- W2Ni (Cmmm): MACE-MPA-0 (machine-learned potential) average volume per atom 14 Å³/atom
- Cd₄S₂SeTe (I4̄2m, #121): optB86b-vdW+U average volume per atom 29 Å³/atom
- TaMo₅ (P2/m, #10): r²SCAN average volume per atom 16 Å³/atom
- TaCrC (P3m1, #156): AM05 average volume per atom 12 Å³/atom
- Li₂Pb₂Se₃ (C2/m, #12): PET-OMat-S (machine-learned potential) average volume per atom 27 Å³/atom
- GaSe (Pnnm, #58): r²SCAN (remark: doubtful: two programs disagree under PBEsol) average volume per atom 26 Å³/atom [experiment: GaSe (P63/mmc): volume = 24.24 Å³/atom (diffraction)]
- In4PAsSb2 (Amm2): r2SCAN+SOC average volume per atom 31 Å³/atom
- RbAgH₂I₄ (I222, #23): optB88-vdW average volume per atom 34 Å³/atom
- ZrReS₂Te₂ (P3m1, #156): rev-vdW-DF2 average volume per atom 24 Å³/atom
- W₂Nb (Cmcm, #63), under biaxial strain of +1.2% in the (100) plane: GGA-PBEsol average volume per atom 16 Å³/atom
- MnCoF₆ (R3̄, #148): PET-OMat-S (machine-learned potential) (remark: not the ground state) average volume per atom 13 Å³/atom
- PtRh₂Al₄ (Cmmm, #65): rev-vdW-DF2 average volume per atom 15 Å³/atom
- Rh₂PdZn₃ (P4/mmm, #123), under biaxial strain of +1% in the (100) plane: GGA-PBEsol average volume per atom 13 Å³/atom
- CaPb₂Te₃ (Immm, #71): DFT-LDA average volume per atom 32 Å³/atom
- TaNbAsN (Pmm2, #25): PET-OMAD-S (machine-learned potential) average volume per atom 14 Å³/atom
- In₂GaAlN₄ (I4̄, #82): GGA-PBEsol average volume per atom 13 Å³/atom
- Sr₂Pt₃Sn (R3̄m, #166): PET-OMat-S (machine-learned potential) average volume per atom 22 Å³/atom
- MgHgTe₂ (P4̄m2, #115), under biaxial strain of +0.5% in the (001) plane: BLYP average volume per atom 38 Å³/atom
- Ti₂CSi (Imm2, #44): PET-MAD-S 1.6 (machine-learned potential) average volume per atom 12 Å³/atom
- Mg₂Zn₃Se₃Te₂ (R3m, #160): GGA-PBEsol average volume per atom 26 Å³/atom
- Ga₂Sb₄N₃As₃ (Pmm2, #25): GGA-PBEsol average volume per atom 20 Å³/atom
- AgCdInSe₃ (Cm, #8): GGA-PBEsol average volume per atom 28 Å³/atom
- WMo₂Ru₂ (Fmm2, #42): r²SCAN average volume per atom 15 Å³/atom
- Pb2ZrTiO6 (Cm), -4.5% biaxial strain in the (010) plane: DFT-LDA average volume per atom 12 Å³/atom